* Cs₂GeCl₅I [I4mm]: M05 computed bandgap 2.99 eV
* NiI3 [P321]: PBEsol formation energy per atom -0.21 eV per atom
* Hf₂ZrTaSi₂ [Fmm2], (110) slab, 8.9 Å slab: r2SCAN DOS within ~0.2 eV of EF 0.798 states/eV per atom
* Mg₄NbRh₅ [P4/mmm]: LDA DOS within ~0.2 eV of EF 0.516 states/eV per atom
* YPdAs [Pnma], (100) slab, 3.5 Å slab: r2SCAN electron affinity 2.27 eV
* Ca₁₀LiIn [P1̄]: r²SCAN+SOC (remark: doubtful) DOS within ~0.4 eV of EF 1.004 states/eV per atom
* chalcopyrite CuInSe₂: LDA B0 68 GPa; vs experiment: bulk modulus 53.6 GPa (chalcopyrite)
* LaPdTl [P31m], neutral interstitial nitrogen atom, supercell size: 27 atoms, reference: pure elements: r²SCAN+SOC (remark: doubtful: it includes the strain energy of another functional's geometry) ΔEf -0.65 eV
* Fe8Pt [I4/mmm], (100) surface, 4.3 Å film: vdW-DF2 DOS within ~0.2 eV of EF 1.281 states/eV per atom, spin polarization near EF -48.79 %, largest on-site spin moment 2.802 μB
* MnGaAlO₄ [Cmcm]: PBEsol (remark: not the ground state) largest on-site spin moment 4.294 μB
* Cd4HgS4Te [Imm2], (010) surface, 8.5 Å film: PET-OMat-S (machine-learned potential) surface formation energy 0.25 J m-2
* CdZn₃Se₂Te₂ [P3m1], (112̄0) slab, 8.4 Å slab: LDA electron affinity 3.97 eV
* PdNiAu₆ [I4/mmm]: r2SCAN formation energy per atom 0.01 eV per atom
* LiAuP₂ [Cc], neutral missing gold atom, 32 atoms per supercell: HSE06 computed widest gap in the density of states around EF 0.547 eV, computed ε(lowest unoccupied) − ε(highest occupied) 0.000 eV
* chalcopyrite AgAlS2 [I-42d], Hf substituting for Ag, 1 in 8: WC (remark: doubtful: the moment doesn't fit the electron count, so bands are partly filled on this k-mesh) computed widest gap in the density of states around EF 1.821 eV, computed ε(lowest unoccupied) − ε(highest occupied) 0.000 eV; vs experiment: undoped AgAlS2 (I-42d): band gap 3.19 eV (single crystal, 300 K, thermoreflectance)
* V₂Mo [I4/mmm], (110) slab, 6.4 Å slab: r2SCAN average distance from each atom to its closest neighbor 2.564 angstrom, vertical distance between the film's topmost and bottommost nuclei 4.324 angstrom, minimum distance between any two atoms 2.541 angstrom